DFT results

Crystal, Space group, Case, Functional, Result, measured
orthorhombic CsTlBrF2, Imm2, +1% uniaxial strain parallel to [001], GGA-PBE, a-axis lattice constant 7.914 Å; b-axis lattice constant 9.733 Å; lattice parameter c 7.671 Å; density 5.117 g/cm3; ⟨d_NN⟩ 2.560 Å; minimum first-shell coordination distance d_min of F 2.219 Å, -
monoclinic zirconium platinum sulfide ZrPtS4, P2/m, -, PBE+D3(BJ), a-axis lattice constant 5.625 Å; b-axis lattice constant 3.611 Å; lattice parameter c 5.833 Å; density 5.818 g/cm3; ⟨d_NN⟩ 2.451 Å; β (conventional cell) 92.88 degrees, -
orthorhombic potassium trisulfide (K2S3), Cmc21, -, GGA-PBEsol, a-axis lattice constant 7.164 Å; b-axis lattice constant 10.00 Å; lattice parameter c 7.285 Å; density 2.219 g/cm3; ⟨d_NN⟩ 2.507 Å; minimum first-shell coordination distance d_min of K 3.078 Å, "a = 7.309, b = 9.914, c = 7.473 Å (diffraction, on the paper's own axes), density 2.146 g/cm³ (X-ray density)"
cubic perovskite BiAlO3, Pm-3m, -, GGA-PBEsol, a-axis lattice constant 3.754 Å; density 8.914 g/cm3; ⟨d_NN⟩ 2.032 Å; minimum first-shell coordination distance d_min of Bi 2.654 Å; longest center-to-vertex distance in the Bi coordination polyhedron 2.654 Å, "BiAlO3 (perovskite, R3c): density 8.201 g/cm³ (from unit-cell volume)"
orthorhombic Cd2Sn2S3Te, Pmmm, at 4 GPa, GGA-PBE, a-axis lattice constant 4.005 Å; b-axis lattice constant 5.811 Å; lattice parameter c 8.007 Å; density 6.113 g/cm3; ⟨d_NN⟩ 2.795 Å; minimum first-shell coordination distance d_min of Te 2.906 Å, -
orthorhombic titanium molybdenum vanadium silicide Ti2MoVSi4, Pmm2, (010)-plane biaxial strain: +1.5%, GGA-PBE, a-axis lattice constant 2.982 Å; b-axis lattice constant 7.931 Å; lattice parameter c 4.999 Å; density 4.985 g/cm3; ⟨d_NN⟩ 2.576 Å; minimum first-shell coordination distance d_min of Ti 2.649 Å, -
HfZrO3Te, -, "sheet, +2% uniaxial strain along a shortest lattice vector", GGA-PBEsol, a-axis lattice constant 3.276 Å; b-axis lattice constant 3.969 Å; ⟨d_NN⟩ 2.169 Å; thickness d from the bottommost to the topmost atom 5.647 Å; minimum first-shell coordination distance d_min of Zr 2.093 Å; longest center-to-vertex distance in the Zr coordination polyhedron 2.292 Å, -
rhombohedral tin germanide SnGe3, R3m, -, GGA-PBEsol, a-axis lattice constant 4.170 Å; lattice parameter c 20.49 Å; density 5.434 g/cm3; ⟨d_NN⟩ 2.507 Å; minimum first-shell coordination distance d_min of Ge 2.454 Å; longest center-to-vertex distance in the Ge coordination polyhedron 2.647 Å, -
orthorhombic Ru2CTe, Pmn21, (001)-plane biaxial strain: -0.8%, GGA-PBE, a-axis lattice constant 3.020 Å; b-axis lattice constant 7.416 Å; lattice parameter c 5.558 Å; density 9.119 g/cm3; ⟨d_NN⟩ 2.154 Å; minimum first-shell coordination distance d_min of Te 2.637 Å, -
monoclinic Nb2AsP, Cm, -, r²SCAN, a-axis lattice constant 12.09 Å; b-axis lattice constant 3.386 Å; lattice parameter c 10.22 Å; density 7.236 g/cm3; ⟨d_NN⟩ 2.558 Å; β (conventional cell) 106.3 degrees, -
trigonal magnesium mercury zinc sulfide Mg2Hg3Zn3S8, P3m1, (0001)-plane biaxial strain: +1%, GGA-PBE, a-axis lattice constant 4.073 Å; lattice parameter c 26.35 Å; density 4.838 g/cm3; ⟨d_NN⟩ 2.447 Å; minimum first-shell coordination distance d_min of Zn 2.352 Å; longest center-to-vertex distance in the Zn coordination polyhedron 2.454 Å, -
ScIn3O6, R3, +3% biaxial strain in the (0001) plane, GGA-PBEsol, a-axis lattice constant 5.628 Å; lattice parameter c 14.06 Å; density 6.268 g/cm3; ⟨d_NN⟩ 2.137 Å; minimum first-shell coordination distance d_min of In 2.160 Å; longest center-to-vertex distance in the In coordination polyhedron 2.295 Å, -
Cs4CaNi3F12, R-3m, -, PBE+U, a-axis lattice constant 6.304 Å; lattice parameter c 30.46 Å, -
cubic Mn4Ni3Pd intermetallic, Im-3m, (111)-plane biaxial strain: +3%, LDA, a-axis lattice constant 5.807 Å; density 8.528 g/cm3; ⟨d_NN⟩ 2.442 Å; minimum first-shell coordination distance d_min of Ni 2.442 Å; longest center-to-vertex distance in the Ni coordination polyhedron 2.539 Å; strain along the (111) plane normal -1.341 %, -
monoclinic SnGeSi, Cm, -, GGA-PBE, a-axis lattice constant 13.93 Å; b-axis lattice constant 4.207 Å; lattice parameter c 5.960 Å; density 4.613 g/cm3; ⟨d_NN⟩ 2.479 Å; β (conventional cell) 115.2 degrees, -
monoclinic Co3NiSiGe, Pm, -, GGA-PBE, a-axis lattice constant 4.998 Å; b-axis lattice constant 3.754 Å; lattice parameter c 7.182 Å; density 8.287 g/cm3; ⟨d_NN⟩ 2.344 Å; β (conventional cell) 90.68 degrees, -